First-principles data

Compound  Symmetry  System  Functional  Remark  Result  measured
rhombohedral In6AlAs4Sb3  R3m, No. 160  (0001)-plane biaxial strain: +1%  PBEsol  -  computed band-gap energy 0.00 eV  -
cubic Laves phase LaIr2  -  uniaxial strain ∥ [110]: +2.4%, transverse dimensions constant  PBEsol  doubtful  DOS within ~0.2 eV of EF 0.569 states/eV per atom  -
monoclinic Ge8SSe3Te4  C2/m, No. 12  -  optB88-vdW  doubtful  directional harmonic mean hole mass ⟨1/mh*⟩⁻¹ 0.060 mₑ  -
monoclinic TiMo3N4  P2/m, No. 10  (001)-plane biaxial strain: +1.6%  SevenNet-l3i5 (machine-learned potential)  -  energy relative to the unstrained structure 8.127 meV per atom; mean in-plane normal stress in the tension-positive convention 7.669 GPa  -
rhombohedral BAlP2  R3m, No. 160  -  HSE06@PBE  -  computed band-gap energy 1.30 eV  -
orthorhombic NiSi  Pmmn, No. 59  under 8 GPa  vdW-DF-cx  -  DOS within ~0.2 eV of EF 0.273 states/eV per atom; average band velocity magnitude at EF 5.850 10⁵ m/s  -
ReMoO5  Cc  -  WC  -  DOS within ~0.4 eV of EF 0.363 states/eV per atom  -
Al4PSb3  Pmm2  -  PET-OMAD-S (machine-learned potential)  -  mean atomic volume 26.6 A^3/atom  -
Cu4In3Sn  Pmm2  +2% uniaxial strain along [100]  r2SCAN  -  computed band-gap energy 0.00 eV  -
Cu3HgC  Pm-3m  +2.4% biaxial strain in the (001) plane  PBEsol  -  DOS within ~0.2 eV of EF 0.311 states/eV per atom  -
rhombohedral Cs2O  R-3m, No. 166  sheared by +4.5% between the [0001] and [1-100] axes  PBE+D3  -  energy relative to the unstrained structure 0.519 meV per atom; τ_shear 0.108 GPa  -
rhombohedral CdPbSSe  R3m, No. 160  (10-10)-plane biaxial strain: +1%  PBEsol  -  length of lattice vector c 20.11 angstrom; crystallographic density Dx 7.416 g/cm3; mean NN distance 2.803 angstrom; shortest center-to-vertex distance in the S coordination polyhedron 2.712 angstrom; largest S–ligand distance in the first coordination shell 2.977 angstrom; lattice strain Δd/d0 of the (10-10) planes -1.003 %  -
Ca3AsSb  Pm-3m  +2.4% uniaxial strain along [110]  rSCAN  -  mean atomic volume 33.2 A^3/atom  -
Ba3ZrSn2O9  P4/mmm  -  PBEsol  -  effective mass of electrons 0.26 mₑ  -
CoP6Te2  P-62m  -  LDA  without LO-TO splitting  highest optical phonon frequency at Γ 331 cm⁻¹  -
Mo  -  -  SevenNet-l3i5 (machine-learned potential)  -  mean atomic volume 15.9 A^3/atom  volume = 15.59 Å³/atom (diffraction)